Computed values

orthorhombic RuB<sub>2</sub>, -2.4% strain applied along the [100] axis
functional: PET-MAD-S 1.6 (machine-learned potential)
frequency of the lowest Γ-point optical mode (negative values denote imaginary frequencies): 137.6 cm^-1

SnCoCu<sub>2</sub>Se<sub>4</sub> (I-42m), +2.4% (110) biaxial strain
functional: DFT (PBE)
D(E) averaged from about 0.2 eV below to about 0.2 eV above E<sub>F</sub>: 0.445 states/eV per atom
DOS spin polarization near E<sub>F</sub>: -31.75 %
largest atomic spin magnetic moment: 1.901 μ_B

Fe<sub>3</sub>Si (P6<sub>3</sub>/mmc)
functional: optB86b-vdW
D(E) averaged from about 0.2 eV below to about 0.2 eV above E<sub>F</sub>: 1.187 states/eV per atom
DOS spin polarization near E<sub>F</sub>: -0.30 %
largest atomic spin magnetic moment: 1.551 μ_B
lab value: Fe3Si (Cu2MnAl type, Fm-3m): ordered moment 2.15 μB (for Fe, Fe II site)

TiSiO<sub>4</sub> (I-4)
functional: DFT (PBEsol)
single-crystal elastic constant C44: 32.97 GPa
ν<sub>VRH</sub>: 0.385
longitudinal sound velocity v<sub>l</sub> (polycrystalline): 8.508 km s⁻¹
isotropic aggregate V<sub>S</sub>: 3.675 km s⁻¹
Debye temperature from elastic constants: 450.9 K

RuZrBa<sub>2</sub>O<sub>6</sub> (Cmmm), same cell size and shape as Ba<sub>2</sub>TiRuO<sub>6</sub>
functional: DFT (r2SCAN)
D(E) averaged from about 0.2 eV below to about 0.2 eV above E<sub>F</sub>: 0.168 states/eV per atom
DOS spin polarization near E<sub>F</sub>: -87.12 %

In<sub>4</sub>Ag<sub>3</sub> (I4/mmm)
functional: DFT-LDA
D(E) averaged from about 0.2 eV below to about 0.2 eV above E<sub>F</sub>: 0.324 states/eV per atom

In5P4As (I-4m2), +0.75% biaxial strain in the (001) plane
functional: DFT (PBE)
strain along the (001) plane normal: -0.793 %

MoTiPb<sub>2</sub>O<sub>6</sub> (I4/m)
functional: CHGNet 0.3.0 (machine-learned potential)
volume per atom: 13.2 Å³/atom

GaAuF<sub>4</sub> (Cmmm)
functional: PBE+D3(BJ)
volume per atom: 15.3 Å³/atom

TaSe<sub>2</sub>, 2D sheet, uniaxial strain ε<sub>yy</sub> = -1%, y in-plane and ⊥ shortest lattice vector
functional: PET-MAD-S 1.6 (machine-learned potential)
strain energy per atom: 0.689 meV atom⁻¹
uniaxial stress (tension positive): -0.662 N/m

γ′-Fe<sub>4</sub>C (Pm-3m), NM calculation
functional: DFT (PBE)
a-axis length: 3.681 Å
ρ<sub>calc</sub>: 7.836 g/cc
mean NN distance: 1.993 Å

LiBr (P6<sub>3</sub>/mmc), -3% (10-10) biaxial strain
functional: PBE+D2
low-frequency dielectric constant: 6.2
lab value: unstrained LiBr (Fm-3m): static permittivity 13.25 (tabulated)

Ag<sub>7</sub>InO<sub>4</sub> (C2/m)
functional: MACE-MPA-0 (machine-learned potential)
K<sub>0</sub>: 41 GPa

Na<sub>2</sub>Cs<sub>2</sub>Sb<sub>2</sub>O<sub>5</sub> (Cm), +2% (010) biaxial strain
functional: DFT (PBE)
strain energy per atom: 1.649 meV atom⁻¹
average in-plane normal stress (+ tensile, − compressive): 0.604 GPa

In<sub>2</sub>ZnSe<sub>4</sub> (Aem2)
functional: DFT (PBE)
volume per atom: 28.6 Å³/atom
lab value: In2ZnSe4 (I-4): volume 26.60 Å³/atom (diffraction)

Fe2P-type Pd<sub>2</sub>Si, external pressure of 5 GPa
functional: DFT (PBEsol)
remark: without LO-TO splitting
ω<sub>max</sub>(Γ): 385 cm^-1

Sn3GeSSe2Te, sheet
functional: DFT (PBEsol)
theoretical direct band gap: 0.993 eV

Ga5PAs4 (I-4), -0.75% biaxial strain in the (001) plane
functional: PET-OMat-S (machine-learned potential)
volume per atom: 23.0 Å³/atom

PbSrTl<sub>2</sub>I<sub>6</sub> (C2/m)
functional: DFT (r2SCAN)
remark: doubtful
orientationally averaged effective hole mass (harmonic average): 1.453 m_0

LiF<sub>2</sub>, 2D sheet, same cell size and shape as AgF<sub>2</sub>
functional: DFT (PBE)
remark: doubtful
mean NN distance: 1.813 Å
avg. NN distance at the Li site (4 neighbors): 1.813 Å

Cd<sub>4</sub>Hg<sub>2</sub>Se<sub>3</sub>Te<sub>3</sub> (P3m1)
functional: DFT (PBEsol)
remark: without LO-TO splitting
ω<sub>max</sub>(Γ): 189 cm^-1

Ruddlesden-Popper Sr2SnO4 (I4/mmm), +1% biaxial strain in the (001) plane
functional: GLLB-SC
CBM effective mass: 0.43 m_0

α-GaN
functional: CHGNet 0.3.0 (machine-learned potential)
volume per atom: 11.7 Å³/atom
lab value: volume 11.52 Å³/atom (diffraction)

Li2CO3 (C2/m)
functional: DFT (PBEsol)
remark: doubtful
orientationally averaged effective hole mass (harmonic average): 2.472 m_0

FeMnGe (P6<sub>3</sub>/mmc), +0.5% (0001) biaxial strain
functional: DFT-LDA
D(E) averaged from about 0.2 eV below to about 0.2 eV above E<sub>F</sub>: 0.797 states/eV per atom
DOS spin polarization near E<sub>F</sub>: 4.12 %
largest atomic spin magnetic moment: 2.024 μ_B
strain energy per atom: 0.911 meV atom⁻¹
average in-plane normal stress (+ tensile, − compressive): 2.717 GPa

α-Ta2C (P-3m1), +2% biaxial strain in the (0001) plane
functional: DFT (PBEsol)
D(E) averaged from about 0.2 eV below to about 0.2 eV above E<sub>F</sub>: 0.252 states/eV per atom
avg. Fermi velocity v<sub>F</sub>: 4.228 10⁵ m/s
strain energy per atom: 18.35 meV atom⁻¹
average in-plane normal stress (+ tensile, − compressive): 10.73 GPa

WMoS2Se2 (P-6m2)
functional: HSE06@PBE
theoretical direct band gap: 1.098 eV
lab value: WMoS2Se2 (alloy, P63/mmc): optical gap 1.74 eV (nanostructure, UV-Vis absorbance)

In<sub>3</sub>Pt<sub>3</sub>BC (Amm2)
functional: PET-OMat-S (machine-learned potential)
formation energy from the elements: 0.25 eV per atom

cubic TiSrO<sub>3</sub> (Pm-3m)
functional: GW (G0W0@PBE)
theoretical bandgap energy: 3.20 eV
lab value: band gap 3.2 eV (cubic perovskite)

Ti<sub>2</sub>BaSrO<sub>6</sub> (P4/mmm)
functional: CHGNet 0.3.0 (machine-learned potential)
frequency of the lowest Γ-point optical mode (negative values denote imaginary frequencies): -190.2 cm^-1

tiemannite (HgSe)
functional: WC
longitudinal sound velocity v<sub>l</sub> (polycrystalline): 2.956 km s⁻¹
isotropic aggregate V<sub>S</sub>: 1.317 km s⁻¹
Debye temperature from elastic constants: 143.9 K
lab value: Debye temperature 151 K (zincblende, from elastic constants, low-temperature limit)

Ge<sub>3</sub>SiO<sub>8</sub> (Cmmm), +1.5% (100) biaxial strain
functional: DFT (PBE)
frequency of the lowest Γ-point optical mode (negative values denote imaginary frequencies): 172.0 cm^-1
direction-averaged optical dielectric constant: 4.394
polarization-averaged long-wavelength refractive index: 2.096